Crystal, Symmetry, System, Theory, Remark, Result, experiment
tetragonal Sn2TiO4, P4_2/mbc, "Ge_Ti, 1 of 4 replaced", hybrid DFT (HSE06), -, calculated widest gap near the Fermi level 1.935 eV; calculated gap between filled and empty levels 1.935 eV, "Sn2TiO4 (P42/mbc): optical gap = 1.5 eV (roughly, the onset of the photovoltage, at an unstated temperature, by surface photovoltage spectroscopy, on a powder)"
fergusonite LaNbO4, -, -, hybrid DFT (HSE06), -, calculated widest gap near the Fermi level 5.264 eV; calculated gap between filled and empty levels 5.264 eV, "band gap = 4.35 eV (monoclinic fergusonite, powder, UV-vis diffuse reflectance)"
scheelite-type BaMoO4, -, "Sr_Ba, with 25% strontium", WC, -, calculated widest gap near the Fermi level 4.130 eV; calculated gap between filled and empty levels 4.130 eV, "undoped BaMoO4 (scheelite, I41/a): optical gap = 4.3 eV (powder, solid-state synthesis at 900 C, crystallite size 154 nm, UV-Vis absorption)"
triclinic Sc2BiSbTe6, P1, "As_Te (site 4 of 6), 1 of 18 replaced", HSE06+D3(BJ), doubtful, calculated widest gap near the Fermi level 0.487 eV, -
monoclinic Tl2PdHgCl6, C2/m, "In_Tl, 1 of 6 replaced", hybrid DFT (HSE06), -, calculated widest gap near the Fermi level 2.417 eV; calculated gap between filled and empty levels 2.417 eV, -
tetragonal Zn2PBr, P-4m2, "P_Zn (q = 0), supercell of 32 atoms", r2SCAN+D3(BJ)-ATM, -, calculated widest gap near the Fermi level 0.785 eV; calculated gap between filled and empty levels 0.785 eV, -
hexagonal BaSi4O9, P-6c2, "Cd_Si (6-fold site), 1 of 8 replaced", DFT (r2SCAN), -, calculated widest gap near the Fermi level 4.716 eV; calculated gap between filled and empty levels 0.239 eV, -
Bi3InSe6, Cm, -, r2SCAN0, -, calculated widest gap near the Fermi level 1.442 eV; calculated gap between filled and empty levels 1.442 eV, "Bi1.5In0.5Se3 (alloy, R-3m): band gap = 0.6 eV (film, optical)"
rhombohedral CsK2Au3Sb2, R-3m, -, DFT-LDA, -, calculated widest gap near the Fermi level 0.921 eV; calculated gap between filled and empty levels 0.921 eV, -
rutile TiO2, P42/mnm, "Rh substituting for Ti, 1 in 16", optB88-vdW, -, calculated widest gap near the Fermi level 1.102 eV; calculated gap between filled and empty levels 0.000 eV, "undoped TiO2 (rutile, P42/mnm): band gap = 3.03 eV (bulk)"
tetragonal perovskite SrHfO3, -, -, DFT-LDA, -, calculated widest gap near the Fermi level 4.064 eV; calculated gap between filled and empty levels 4.064 eV, "SrHfO3 (cubic perovskite, Pm-3m): band gap = 6.1 eV"
SrHOI, P63mc, "S substituting for I, 1 in 8", HSE06+SOC, -, "calculated widest gap near the Fermi level 3.695 eV; calculated gap between filled and empty levels 0.000 eV; net spin moment of the cell 0.994 μB; largest spin moment on one atom 0.497 μB; largest orbital moment on one atom, in size 0.016 μB", -
monoclinic K2ThAu2Te4, C2/m, -, hybrid DFT (HSE06), -, calculated widest gap near the Fermi level 1.431 eV; calculated gap between filled and empty levels 1.431 eV, -
zinc-blende GaSb, F-43m, "Li substituting for Ga, 1 in 16", DFT (r2SCAN), -, calculated widest gap near the Fermi level 0.541 eV; calculated gap between filled and empty levels 0.000 eV, "undoped GaSb (F-43m): band gap = 0.8 eV (80 K, optical absorption edge)"
InGa3Al2As6, P1, "Hg substituting for In, 1 in 4", hybrid DFT (HSE06), -, calculated widest gap near the Fermi level 0.858 eV; calculated gap between filled and empty levels 0.000 eV, -
Na2ScSbTe4, P2/m, "Ti substituting for Sb, 1 in 4", DFT (r2SCAN), doubtful, calculated widest gap near the Fermi level 0.646 eV; calculated gap between filled and empty levels 0.646 eV, -
tetragonal RbNbAsO5Cl, P4/nmm, "v_O (q = 0) (1-fold site), supercell of 36 atoms", hybrid DFT (HSE06), -, calculated widest gap near the Fermi level 3.023 eV; calculated gap between filled and empty levels 1.709 eV; net spin moment of the cell 2 μB; largest spin moment on one atom 1.142 μB, -
tetragonal ordered Sn0.5Ge0.5O, P4/nmm, -, DD-RSH-CAM, -, calculated widest gap near the Fermi level 1.360 eV; calculated gap between filled and empty levels 1.360 eV, -
monoclinic LaTaO4, -, "Sr_La, 1 of 4 replaced", hybrid DFT (HSE06), -, calculated widest gap near the Fermi level 3.137 eV; calculated gap between filled and empty levels 1.833 eV; net spin moment of the cell 1 μB; largest spin moment on one atom 0.497 μB, -
tetragonal LaCu2BiO2Se2, P4mm, "In_Bi, 1 of 4 replaced", M11, -, calculated widest gap near the Fermi level 5.506 eV; calculated gap between filled and empty levels 5.506 eV, -
ZnO, -, "Co_Zn, 1 of 24 replaced", hybrid DFT (HSE06), doubtful, calculated widest gap near the Fermi level 2.019 eV, undoped ZnO (P63mc): band gap = 3.2 eV (bulk)
rhombohedral CdS, R3m, "v_S (q = 0) (site 4 of 4), supercell of 32 atoms", hybrid DFT (HSE06), -, calculated widest gap near the Fermi level 2.054 eV; calculated gap between filled and empty levels 2.054 eV, undoped CdS (P63mc): band gap = 2.58 eV (at 1.3 K)
rhombohedral GeSb2Te4, R3m, "Se_Ge, 1 of 4 replaced", CAM-B3LYP, doubtful, calculated widest gap near the Fermi level 2.565 eV; calculated gap between filled and empty levels 2.565 eV, -
monoclinic Sr2Sb2O2S3, C2/m, "Cl_S (10-fold site), 1 of 9 replaced", BLYP, -, calculated widest gap near the Fermi level 0.711 eV; calculated gap between filled and empty levels 0.000 eV, "undoped Sr2Sb2O2S3 (P21/c): band gap = 2.44 eV (powder, diffuse reflectance)"
rhombohedral Zn2BiSbO6, R-3, "Se_O, 1 of 18 replaced", DFT (PBEsol), -, calculated widest gap near the Fermi level 2.123 eV; calculated gap between filled and empty levels 2.123 eV, -
ZnGa2SnN4, Pmm2, -, HISS, -, calculated widest gap near the Fermi level 1.827 eV; calculated gap between filled and empty levels 1.827 eV, -
monoclinic AgNCO, P2_1/m, -, evGW0@PBEsol, -, calculated widest gap near the Fermi level 3.753 eV; calculated gap between filled and empty levels 3.753 eV, -
K2Na3AuO4, C2/m, "neutral Na vacancy (site 1 of 2), 30-atom cell", DFT (r2SCAN), -, calculated widest gap near the Fermi level 2.179 eV; calculated gap between filled and empty levels 0.000 eV, -
cubic Zr3SnO8, P-43m, "Ga_Sn, 1 of 4 replaced", hybrid DFT (HSE06), -, calculated widest gap near the Fermi level 5.439 eV; calculated gap between filled and empty levels 0.000 eV; net spin moment of the cell 1 μB; largest spin moment on one atom 0.092 μB, -
cubic CaGd2O4, Fd-3m, -, HISS, -, calculated widest gap near the Fermi level 5.904 eV; calculated gap between filled and empty levels 5.904 eV; largest spin moment on one atom 6.929 μB, -
rhombohedral MgSc2HfO6, R3, "Nb_Hf, 1 of 4 replaced", DFT (r2SCAN), -, calculated widest gap near the Fermi level 3.590 eV; calculated gap between filled and empty levels 0.694 eV, -
rhombohedral Sr3IrO6, R-3, -, mBEEF, not the ground state, calculated widest gap near the Fermi level 0.607 eV; calculated gap between filled and empty levels 0.607 eV, -